DFT results

triclinic TcW7Lu15PbO48 (space group P1) was studied in r²SCANh, where its volume equals 11.9 Å³ per atom.
orthorhombic MgLi2Cl4 (space group Imma) was studied in r²SCAN+rVV10, where its shear modulus equals 15 GPa and its Young's modulus equals 39 GPa.
orthorhombic Ga2Sc4YSrSi2S2 (space group Pmmn) was studied in DFT (r2SCAN), where its density equals 4.13 g/cm³, its energy above competing phases equals 45 meV/atom, its cohesive energy equals 4.86 eV/atom and its states at Fermi level equals 0.50 per eV per atom.
tetragonal Nb4TaS4 (space group I4/m) was studied in DFT (r2SCAN), where its bulk modulus equals 146 GPa.
Y2CuPO2 (space group P63/mmc) was studied in DFT (r2SCAN), where its volume equals 15.3 Å³ per atom.
Al2SiO5 (space group C2/c) was studied in hybrid DFT (HSE06), where its volume equals 8.4 Å³ per atom. Experimentally, Al2SiO5 (P-1) has a volume of 9.13 Å³/atom (diffraction).
Within DFT (r2SCAN), Ti39N41 (space group P-3m1) is found to have a shear modulus of 195 GPa and a Young's modulus of 480 GPa.
Within G₀W₀@r²SCAN, with the vacuum from r²SCAN, the (010) surface of CaAlSiN3 (space group Cc) is found to have an ionisation energy by G0W0 at the most stable face of 6.19 eV and an electron affinity by G0W0 at the most stable face of 0.57 eV.
Within hybrid DFT (HSE06), TlAgZnSiS4 (space group I-4) is found to have a calculated least direct gap of 3.40 eV.
Neutral V_S in rhombohedral Cd2Ba6As2S5 (space group R-3m) was studied in r²SCAN+rVV10, where its change of the net moment by a vacancy equals 0.97 μB.
monoclinic Hf3Sc3Mg2N8 (space group C2/m) was studied in DFT (r2SCAN), where its shear modulus equals 165 GPa and its Young's modulus equals 394 GPa.
Within DFT (r2SCAN), orthorhombic Zn3Ir4V(001) (space group Pmmn) is found to have a work function of 4.87 eV.
B3AsP2 (space group Imm2) was studied in HSE06+D3, where its formation energy equals -0.40 eV per atom.
Within r²SCAN+rVV10, hexagonal BiLi2Cs (space group P6_3/mmc) is found to have a volume of 33.5 Å³ per atom.
monoclinic PbPd5 (space group C2/m) was studied in DFT (r2SCAN), where its calculated band gap equals 0.00 eV.
rhombohedral Ag5Pt13Mg2 (space group R3m) was studied in DFT (r2SCAN), where its calculated band gap equals 0.00 eV.
monoclinic Th2K2O5 (space group C2/m) was studied in DFT (r2SCAN), where its calculated least direct gap equals 3.95 eV.
monoclinic V7S8 (space group C2/m) was studied in DFT (r2SCAN), where its shear modulus equals 65 GPa and its Young's modulus equals 158 GPa.
Within DFT (r2SCAN), monoclinic Co3NiTe8 (space group P2/m) is found to have a volume of 22.6 Å³ per atom.
tetragonal Sn8Zn15PtSi8P32 (space group P-4) was studied in DFT (r2SCAN), where its calculated band gap with spin-orbit coupling equals 0.22 eV.
rhombohedral AlFe3Sc2 (space group R-3m) was studied in DFT (r2SCAN), where its volume equals 15.3 Å³ per atom.
Within HSE06+D3, rhombohedral Ca3Cd2O5HF (space group R-3m) is found to have a calculated band gap of 3.92 eV.
Mg2CdBe2Te5 (space group C2) was studied in hybrid DFT (HSE06), where its calculated least direct gap equals 3.14 eV and its calculated band gap with spin-orbit coupling equals 2.70 eV.
triclinic TiGe2NbO6 (space group P1) was studied in DFT (r2SCAN), where its formation energy equals -2.26 eV per atom.